| compound | symmetry | case | functional | remark | E_vac − E_CBM [eV] | expt. |
|---|---|---|---|---|---|---|
| β-Si3N4 (0001) | - | film 4.4 angstroms in thickness | HSE06@PBE | - | 4.1 | Si3N4 (amorphous): electron affinity 2 eV |
| SnGeSSe | Pmc2_1 | freestanding sheet, 2-layer | HSE06@PBE | doubtful | 3.8 | - |
| LaH3 (110) | Fm-3m | film 7.8 angstroms in thickness | DFT (r2SCAN) | - | 1.6 | - |
| GaN (10-10) | - | film 5.6 angstroms in thickness | HSE06@PBE | - | 3.6 | electron affinity 4.06 eV ((10-10) face, scanning tunnelling spectroscopy in vacuum) |
| SnPt2S2Se4 | C2 | freestanding sheet, 1-layer slab | DFT-PBEsol | - | 4.3 | - |
| 2H ε-GaSe | - | freestanding sheet, 1-layer slab | HSE06@PBE | - | 3.4 | GaSe (phase not stated): electron affinity 3.35 eV |
| MgV2O6 | C2/m | (110) surface, 9.8 Å film | DFT-PBEsol | - | 5.0 | - |
| CdZn2Te3 (11-20) | P3m1 | film 6.5 angstroms in thickness | PBE+D3 | - | 3.6 | - |